Calculated properties

- TaNbAgCl12 in P1: DFT (LDA) V/N 22.4 Å³ per atom
- cubic BaPt4Cd in #216, biaxially strained by +1% in the (001) plane: r2SCAN-L V/N 20.2 Å³ per atom
- rhombohedral In5N3P2 in #160: PET-MAD-S 1.6 (machine-learned potential) V/N 19.2 Å³ per atom
- kesterite Ag2ZnSnTe4, biaxially strained by +1.5% in the (001) plane: SOGGA V/N 31.0 Å³ per atom
- orthorhombic InGaS3 in #36: HSE06+D3(BJ) V/N 21.5 Å³ per atom
- orthorhombic SnSi3 in #63: GFN1-xTB (tight binding) V/N 23.8 Å³ per atom
- orthorhombic LaYCo2 in #38: DFT-HSE06 V/N 23.9 Å³ per atom
- Be2CdS2Se in Cmc21: DFT-r2SCAN V/N 18.3 Å³ per atom
- tetragonal LaGaSiN in #129: DFT-r2SCAN V/N 17.9 Å³ per atom
- Bi4Al3GaO12 in P-1: OFR2 V/N 11.0 Å³ per atom
- AuInSb in P4/nmm: rSCAN V/N 25.1 Å³ per atom
- trigonal W4Se5Te3 in #156, ε_[1-100] = +1%, uniaxial: rVV10 V/N 23.4 Å³ per atom
- tetragonal TaVSi2P2 in #99: DFT-HSE06 V/N 13.9 Å³ per atom
- KLiTl2O2 in Cm: r2SCAN+D3(BJ)-ATM V/N 20.9 Å³ per atom
- triclinic LaSeO3F in #2: DFT-r2SCAN V/N 19.5 Å³ per atom
- Ba2SrMn2O8 in R-3m, +1.5% biaxial strain in the (0001) plane: MACE-MPA-0 (machine-learned potential) V/N 15.8 Å³ per atom
- trigonal Ti2Nb4C3 in #164: PET-OMAD-S (machine-learned potential) V/N 13.5 Å³ per atom
- ilmenite-type LN in #148, biaxially strained by +0.5% in the (0001) plane: PET-OMat-S (machine-learned potential) V/N 11.7 Å³ per atom [observed: unstrained LiNbO3 (R-3): volume 11.26 Å³/atom (diffraction)]
- Sn2CGe in P3m1: DFT-PBEsol V/N 21.7 Å³ per atom
- Sr6SnGeO2 in Fm-3m: DFT-PBEsol V/N 25.8 Å³ per atom
- SrRu2P2 in Fmmm: MACE-MPA-0 (machine-learned potential) V/N 18.6 Å³ per atom
- cubic ScWV4 in #216: optB88-vdW V/N 15.1 Å³ per atom
- MgZn5 in R32: DFT-PBEsol V/N 15.0 Å³ per atom
- trigonal IrCu4Al3 in #156: DFT-PBEsol V/N 13.2 Å³ per atom
- tetragonal AuAg2Zn in #123: DFT-HSE06 V/N 16.8 Å³ per atom
- Ag2HgCl2Br2 in C2: DFT-r2SCAN V/N 29.8 Å³ per atom
- rhombohedral Cu (copper) in #166: r2SCAN+rVV10 V/N 11.3 Å³ per atom [observed: Cu (Fm-3m): volume 11.81 Å³/atom (diffraction)]
- trigonal BaLaAu2Sn2 in #164, ε_[0001] = +1.5%, uniaxial: TPSS V/N 28.7 Å³ per atom
- CdCu in P4/mmm: N12 V/N 15.9 Å³ per atom
- rhombohedral Hf2WAl3 in #166, ε_[0001] = -1.5%, uniaxial: PET-OMAD-S (machine-learned potential) V/N 17.0 Å³ per atom
- hexagonal ZrAgZn in #187: DFT-r2SCAN V/N 17.7 Å³ per atom
- TiWN in Imma: DFT-r2SCAN V/N 12.0 Å³ per atom